Calculated properties

When Ba4AsSbBr2 (space group P2/m) is calculated with B1WC, the mean atomic volume is 39.0 A^3/atom.
When NbRu3 (space group P6_3/mmc) is calculated with r2SCAN+SOC, the mean atomic volume is 14.5 A^3/atom.
We ran MS2 on RuGa2 (space group Fddd) (at 1.5 GPa) and found that its mean atomic volume is 13.7 A^3/atom.
We ran DFT (r2SCAN) on chalcopyrite zinc silicon diarsenide and found that its mean atomic volume is 21.5 A^3/atom.
We ran DFT (PBEsol) on HgSb2Se2Cl2 (space group C2/m) (+1.6% biaxial strain in the (001) plane) and found that its mean atomic volume is 27.7 A^3/atom.
When MgIn3 (space group Pm-3m) is calculated with hybrid DFT (HSE06), the mean atomic volume is 24.6 A^3/atom.
When Cu2CdGeS3Se (space group Cm) is calculated with LC-ωPBE, the mean atomic volume is 20.0 A^3/atom.
In experiments on Ac2O3 (P-3m1) at ambient pressure, the volume is 18.16 Å³/atom (diffraction). When actinium sesquioxide (space group P-3m1) (at 8 GPa) is calculated with DFT (r2SCAN), the mean atomic volume is 17.1 A^3/atom.
When MgTaRh2 (space group Fm-3m) is calculated with rSCAN, the mean atomic volume is 15.2 A^3/atom.
We ran DFT (PBEsol) on HfNb2WP4 (space group Pmm2) and found that its mean atomic volume is 15.6 A^3/atom.
When AgBi3O6 (space group P2/m) is calculated with DFT (r2SCAN), the mean atomic volume is 15.3 A^3/atom.
When ordered Sc0.5In0.25Ga0.25N (space group R3m) is calculated with DFT (r2SCAN), the mean atomic volume is 11.2 A^3/atom.